Computed values

Sb substituting for Mg in MgTe (space group F-43m) (12.5% Sb) was studied in DFT-PBE (remark: doubtful: the moment doesn't fit the electron count, so bands are partly filled on this k-mesh), where its computed largest spacing between adjacent energy levels near the Fermi level equals 0.792 eV and its computed ε(lowest unoccupied) − ε(highest occupied) equals 0.000 eV. In the lab, undoped MgTe (F-43m) shows a band gap of 3.5 eV (quoted in the Experimental column of Table 1).
InGaAs$_2$ (space group P3m1) was studied in DFT-HSE06, where its computed largest spacing between adjacent energy levels near the Fermi level equals 0.301 eV and its computed ε(lowest unoccupied) − ε(highest occupied) equals 0.301 eV. Experimentally, Ga0.5In0.5As (alloy, F-43m) has a band gap of 0.75 eV.
Na$_2$ZnGeO$_4$ (space group C2/m) was studied in DFT-PBEsol, where its computed largest spacing between adjacent energy levels near the Fermi level equals 1.698 eV and its computed ε(lowest unoccupied) − ε(highest occupied) equals 1.698 eV.
A substitutional molybdenum impurity at the tantalum site in TaNbO$_5$ (space group P2$_1$/m) (sublattice concentration 1/4) was studied in vdW-DF2, where its computed largest spacing between adjacent energy levels near the Fermi level equals 1.336 eV and its computed ε(lowest unoccupied) − ε(highest occupied) equals 0.000 eV.
A neutral sulfur antisite on the tungsten site in 2H-WS$_2$ (cell size N$_{atoms}$ = 24) was studied in DFT (LDA), where its computed largest spacing between adjacent energy levels near the Fermi level equals 0.277 eV. Experimentally, WS2 (layered van der Waals crystal, P63/mmc) has a band gap of 1.4 eV (300 K, ionic liquid-gated ambipolar transistor transfer curves).
Within HSE06@PBE, a substitutional bismuth impurity at the zirconium site in HfZrO$_4$ (space group Pban) (sublattice concentration 1/4) is found to have a computed largest spacing between adjacent energy levels near the Fermi level of 4.213 eV, a computed ε(lowest unoccupied) − ε(highest occupied) of 0.821 eV, a net magnetic moment of the simulation cell (spin only) of 0.999 Bohr magnetons and a maximum site-projected spin moment of 0.161 Bohr magnetons.
Within DFT-PBE, a neutral native tungsten interstitial in LiAlW$_2$O$_8$ (space group P2) (cell size N$_{atoms}$ = 24) is found to have a computed largest spacing between adjacent energy levels near the Fermi level of 1.423 eV and a computed ε(lowest unoccupied) − ε(highest occupied) of 0.000 eV.
Within DFT-PBEsol, N substituting for O (site 3 of 3) in Ta2O5 (space group Pmmn) (5% N) (remark: doubtful) is found to have a computed largest spacing between adjacent energy levels near the Fermi level of 1.146 eV. Experimentally, undoped Ta2O5 (Amm2) has a band gap of 4.0 eV (powder, diffuse reflectance).